Calculated properties

Ta2W3Mo2 (space group R-3m) by optB88-vdW => DOS near EF (about ±0.2 eV) 0.427 states/eV per atom
NbFe4Co (space group No. 216) by DFT-HSE06 => DOS near EF (about ±0.2 eV) 0.546 states/eV per atom, spin polarization P close to the Fermi level -24.58 %, maximum local spin moment 2.988 Bohr magnetons
PdNiIn2Bi (space group No. 156), (10-10) in-plane biaxial strain of +1.5% by DFT-PBEsol => DOS near EF (about ±0.2 eV) 0.491 states/eV per atom, direction-averaged in-plane stress σip (positive for tension) 1.207 GPa
PtVMoSe6 (space group No. 8) by MS2 => DOS near EF (about ±0.2 eV) 0.297 states/eV per atom
TaTi3P4 (space group No. 5), external pressure of 8 GPa by DFT-PBEsol => DOS near EF (about ±0.2 eV) 0.887 states/eV per atom
YC2 (space group C2/c) by r2SCAN+SOC => DOS near EF (about ±0.2 eV) 0.243 states/eV per atom
ScNi2Zn (space group No. 123) by DFT (LDA) => DOS near EF (about ±0.2 eV) 0.470 states/eV per atom, mean carrier speed at the Fermi energy 4.304 10⁵ m/s, VRH shear modulus G 50.54 GPa, aggregate Young's modulus Y (VRH) 137.5 GPa, stiffness matrix element C11 189.9 GPa, stiffness matrix element C12 165.6 GPa
BaCuTe2 (space group No. 129), (001) in-plane biaxial strain of +1% by v2-sregTM => DOS near EF (about ±0.2 eV) 0.263 states/eV per atom
MgNb3Ir2NiIn2 (space group Amm2), on the lattice of MgZr3Ir2NiIn2 by DFT-PBEsol => DOS near EF (about ±0.2 eV) 0.734 states/eV per atom
Ti3IrN (space group No. 221) by r2SCAN-L => DOS near EF (about ±0.2 eV) 0.734 states/eV per atom
Mn2Co5Pt (space group No. 99), (110) in-plane biaxial strain of +3% by DFT-r2SCAN => DOS near EF (about ±0.2 eV) 0.660 states/eV per atom, spin polarization P close to the Fermi level -55.66 %, maximum local spin moment 3.696 Bohr magnetons
Nb4P5 (space group No. 87) by GAM => DOS near EF (about ±0.2 eV) 0.493 states/eV per atom
Ti3MoSi4 (space group No. 6) by DFT-PBEsol => DOS near EF (about ±0.2 eV) 0.592 states/eV per atom
SrTiH4 (space group R-3m), at 4 GPa by DFT-HSE06 => DOS near EF (about ±0.2 eV) 0.180 states/eV per atom
D03 Fe3Ge, (110) in-plane biaxial strain of +1% by DFT-r2SCAN => DOS near EF (about ±0.2 eV) 0.689 states/eV per atom, mean carrier speed at the Fermi energy 4.078 10⁵ m/s, spin polarization P close to the Fermi level -42.72 %, maximum local spin moment 2.630 Bohr magnetons; vs lab value: unstrained Fe3Ge (Pm-3m): ordered moment = 2.2 μB (for Fe, magnetization and Mossbauer spectroscopy)
Ag4CuAl5 (space group P4/mmm) by WC => DOS near EF (about ±0.2 eV) 0.376 states/eV per atom
Ta2Mn3Al (space group P4/mmm), -1.2% biaxial strain in the (110) plane by rMS-RPBEl => DOS near EF (about ±0.2 eV) 0.641 states/eV per atom, spin polarization P close to the Fermi level -73.32 %, maximum local spin moment 1.005 Bohr magnetons, ΔE vs. the undeformed cell 5.436 meV atom⁻¹, direction-averaged in-plane stress σip (positive for tension) -5.143 GPa
Ti2SiPTe2 (space group No. 115) by DFT (LDA) => DOS near EF (about ±0.2 eV) 0.346 states/eV per atom
Ag3Cu5 (space group No. 10), (001) in-plane biaxial strain of +3% by DFT-r2SCAN (remark: doubtful: the k-mesh, or the interpolation on it, may be too coarse) => DOS near EF (about ±0.2 eV) 0.287 states/eV per atom
Mg4HgTe5 (space group No. 166), external pressure of 4 GPa by DFT-HSE06 => DOS near EF (about ±0.2 eV) 0.102 states/eV per atom
Ti2MoNi (space group No. 225) by BEEF-vdW => DOS near EF (about ±0.2 eV) 0.560 states/eV per atom, mean carrier speed at the Fermi energy 3.203 10⁵ m/s
V7Rh (space group No. 139), (001) in-plane biaxial strain of -2% by rMS-RPBEl (remark: doubtful: the average over energy may be far from the value at the Fermi level itself, and can even change the other way) => DOS near EF (about ±0.2 eV) 0.872 states/eV per atom
Ca2MgPt4Al3 (space group P-4m2) by TASK => DOS near EF (about ±0.2 eV) 0.387 states/eV per atom
NpRu2Si2 (space group No. 139) by DFT (LDA) => DOS near EF (about ±0.2 eV) 2.324 states/eV per atom, spin polarization P close to the Fermi level 75.30 %, maximum local spin moment 3.349 Bohr magnetons; vs lab value: ordered moment = 1.5 μB (for Np)